Calculated properties

zinc-blende CdSe in F-43m, no. 216 was studied in PBE, where its calculated band gap equals 0.70 eV. When CdSe (F-43m) is measured, the band gap is 1.7 eV (zincblende, 300 K).

Within PBE, orthorhombic perovskite BaTiO3 ([100] axis strained uniaxially by -0.8%) is found to have a calculated band gap of 2.40 eV. In the lab, unstrained BaTiO3 (phase not stated) shows a band gap of 3.41 eV (polycrystal, thermal gap extrapolated to 0 K from high-temperature redox enthalpies, high-temperature equilibrium conductivity).

Within r2SCAN, 4H-SiC in P63mc (+2.4% biaxial strain in the (0001) plane, other dimensions held) is found to have a calculated band gap of 2.51 eV. In experiments on unstrained SiC (4H, P63mc), the band gap is 3.25 eV (indirect).

Within MS2, Ba2ZrSnO6 in P4/mmm is found to have a calculated band gap of 2.67 eV. In experiments on BaZr0.5Sn0.5O3 (alloy, Pm-3m), the band gap is 4.2 eV (UV-vis diffuse reflectance at room temperature).